Simulation summary

[SCAN] CsPH [C2/m], using the CsAsH cell parameters: calculated band gap = 1.03 eV
[vdW-DF2] MgCoGe [P4/nmm]: bulk modulus = 80 GPa
[MACE-MPA-0 (machine-learned potential)] MnNiSrGe₂ [I4̄m2] (remark: without LO-TO splitting): top optical phonon = 236 cm-1
[DFT-r2SCAN] ordered NiSi₀.₂₅Ge₀.₇₅ [Pm], under biaxial strain of +3% in the (010) plane, other dimensions fixed (remark: doubtful): energy relative to the unstrained cell = 22.82 meV/atom
[DFT-r2SCAN] Al₅Ga₂As₄Sb₃ [R3m]: lattice constant a = 4.164 Å, lattice constant c = 71.43 Å, density = 4.362 g/cm³, mean distance to the nearest neighbour = 2.510 Å
[DFT-PBEsol] CuCo₂Ca₂O₅ [Amm2], +2% isotropic strain within the (001) plane (remark: doubtful): density of states within about 0.2 eV of the Fermi level = 0.698 states/eV per atom, spin polarisation near the Fermi level = -57.22 %
[DFT-HSE06] Au₆CsFrSe₄ [C2/m], under biaxial strain of +2.4% in the (010) plane, other dimensions fixed: mean distance to the nearest neighbour = 2.700 Å, shortest distance from Se to its first shell of neighbours = 2.438 Å, longest distance from Se to its first shell of neighbours = 2.444 Å
[r2SCAN+D3(BJ)] magnesium pyrovanadate (Mg₂V₂O₇) [P1̄], +3% isotropic strain within the (001) plane: calculated band gap = 3.20 eV
[DFT-PBEsol] Sn₄Ag₅ [I4/mmm]: density of states within about 0.2 eV of the Fermi level = 0.346 states/eV per atom
[HSE06+BSE] LuY₃La₂O₉ [P3m1], -1.6% isotropic strain within the (101̄0) plane: refractive index at 589 nm with excitons = 2.151
[vdW-DF-cx] nickel digermanide (NiGe₂) [Cmce]: calculated band gap = 0.00 eV
[PET-OMAD-S (machine-learned potential)] akimotoite (magnesium metasilicate) [R3̄], ε_[11̄00] = -1.5%, uniaxial: volume = 8.8 Å³/atom; vs experiment: unstrained MgSiO3 (R-3): volume = 8.75 Å³/atom (diffraction)
[MACE-MPA-0 (machine-learned potential)] AlAgGeO₄ [C2]: shear modulus (Hill average) = 25.99 GPa, Young's modulus (Hill average) = 68.24 GPa, highest zone-centre vibration of the computed cell = 863.9 cm⁻¹, energy relative to the I-4 order with 100% unlike pairs = 16.04 meV/atom, Poisson's ratio (Hill average) = 0.313, longitudinal speed of sound in a polycrystal = 4.721 km/s
[DFT-r2SCAN] PdAuGa2 [P4/mmm]: density of states within about 0.2 eV of the Fermi level = 0.262 states/eV per atom
[SevenNet-l3i5 (machine-learned potential)] ordered NaBa₀.₅Sr₀.₅BO₃ [C2/m], C2/m configuration, 60% heteroatomic pairs: shear modulus (Hill average) = 26.73 GPa, Young's modulus (Hill average) = 70.70 GPa, highest zone-centre vibration of the computed cell = 1243 cm⁻¹, energy relative to the Cm order = -2.896 meV/atom, Poisson's ratio (Hill average) = 0.322, longitudinal speed of sound in a polycrystal = 5.043 km/s
[DFT-PBEsol] TiBi2 [Pnma], on the lattice of HfBi2: density of states within about 0.4 eV of the Fermi level = 0.738 states/eV per atom
[DFT-PBEsol] IrFeTaTi [F4̄3m] (remark: without LO-TO splitting): top optical phonon = 239 cm-1
[DFT-PBEsol] arsenic triselenide (As₂Se₃), two-dimensional (2D) nanosheet, strained +1.2% along both in-plane axes: calculated band gap = 0.64 eV
[DFT (LDA)] CuCo₃Nb₂ [R3̄m]: calculated band gap = 0.00 eV
[DFT (LDA)] Co₃U₂Si [P6₃/mmc], +3.6% isotropic strain within the (0001) plane: density of states within about 0.4 eV of the Fermi level = 1.735 states/eV per atom, spin polarisation near the Fermi level = 2.62 %, largest spin moment on one atom = 0.119 μB
[rSCAN] TiWCSi [R3m]: density of states within about 0.2 eV of the Fermi level = 0.702 states/eV per atom, mean Fermi velocity = 3.895 10⁵ m/s
[TM] Zr₃S₃Se₂Te [P3m1] (remark: doubtful: it includes the strain energy of another functional's geometry): energy of formation = -1.45 eV/atom
[SevenNet-0 (machine-learned potential)] Zn₂Be₂HgSTe₄ [P1] (remark: without LO-TO splitting): top optical phonon = 427 cm-1
[PBEsol+DMFT] Ta4VFe [C2/m]: calculated band gap = 0.00 eV